defect pyrochlore CsFe2F6 (Pnma): theory against experiment

Volume: calculated: r²SCAN+U 15.62 Å³/atom | expt.: 15.69 Å³/atom (298 K, diffraction)